First-principles data

At the r2SCAN meta-GGA level, Sr3Ge2B6O16 (P-1) shows an elastic constant (C24) of 9.8 GPa, an elastic constant (C25) of 1.2 GPa, an elastic constant (C26) of 8.9 GPa, an elastic constant (C34) of 19.2 GPa, an elastic constant (C35) of 2.1 GPa and an elastic constant (C36) of -5.0 GPa. According to r2SCAN+rVV10, UHgRbCl$_{6}$ (P$\bar{3}$1c) has a mean Bader basin volume (Rb) of 31.3 Å³, a mean Bader basin volume (Hg) of 41.2 Å³, a mean Bader basin volume (U) of 17.4 Å³ and a mean Bader basin volume (Cl) of 33.8 Å³. At the r2SCAN+rVV10 level, PdTeSe$_{4}$ (C2/m) shows a bulk modulus of 24 GPa. According to r2SCAN+rVV10, SnCd$_{3}$Rb$_{2}$P$_{4}$ (Cm) has an energy of formation of -0.36 eV per atom. At the r2SCAN+rVV10 level, UY$_{3}$Rb$_{4}$Te$_{8}$ (R$\bar{3}$m) shows an electron density of states mass of 0.82 m_e, an effective density of conduction states at 300 K of 1.9e+19 per cm³, a distance to the next conduction band of its spin of 0.00 eV, a distance to the conduction bottom of the other spin of 0.10 eV, a hole mass of 8.9 m_e and a hole density of states mass of 4.0 m_e. At the r2SCAN+U level, MnKCl$_{2}$F (P4/mmm) shows an electron density of states mass of 0.44 m_e, an effective density of conduction states at 300 K of 7.2e+18 per cm³, a distance to the next conduction band of its spin of 0.14 eV, a hole mass of 4.3 m_e, a hole density of states mass of 13 m_e and an effective density of valence states at 300 K of 1.1e+21 per cm³. According to r2SCAN+rVV10, La$_{4}$GeS$_{3}$ (R$\bar{3}$m) has a band centre from the Fermi level (filled shells, Ge 4p) of -1.05 eV, an electrons per atom (filled shells, S 3p) of 4.6 and a band centre from the Fermi level (filled shells, S 3p) of -4.40 eV. According to r2SCAN meta-GGA, UB$_{12}$H$_{12}$ (P31c) has a bulk over shear modulus of 1.45, a longitudinal sound speed of 4.35 km/s, a transverse sound speed of 2.61 km/s, a mean sound speed of 2.88 km/s, a Debye temperature of 409 K and a minimum lattice thermal conductivity of 1.2 W/(m K). According to r2SCAN+rVV10, RuAgF$_{7}$ (P2$_{1}$/c) has an elastic constant (C44) of 5.8 GPa, an elastic constant (C55) of 14.7 GPa, an elastic constant (C66) of 6.2 GPa, an elastic constant (C15) of -6.6 GPa, an elastic constant (C25) of -4.2 GPa and an elastic constant (C35) of 3.9 GPa. At the r2SCAN+U level, Ba4LaTi5O15 (C2/m) shows a plasma frequency of 1.81 eV, a rms Fermi velocity of 3.44 ×10⁵ m/s, a resistivity times mean free path of 54.3 ×10⁻¹⁶ Ω m², a lowest plasma frequency of 1.59 eV, a highest plasma frequency of 1.95 eV and a resistivity times mean free path along best axis of 47.3 ×10⁻¹⁶ Ω m². At the r2SCAN meta-GGA level, Zn$_{2}$Cu$_{2}$Hf (Pmmn) shows a unscreened plasma energy of free electrons of 5.14 eV, a least unscreened plasma energy over polarisations of 3.68 eV, a lowest plasmon of 14.28 eV, a plasmonic quality −ε1/ε2 at 633 nm of 0.62, a sunlight absorbed by an opaque piece of 37 % and a daylight through a 10 nm film of 37 %. According to r2SCAN meta-GGA, Ag3Sn (Pmm2) has a volume of 19.1 Å³ per atom. As measured, Ag3Sn (Pmmn) has a volume of 18.49 Å³/atom (diffraction).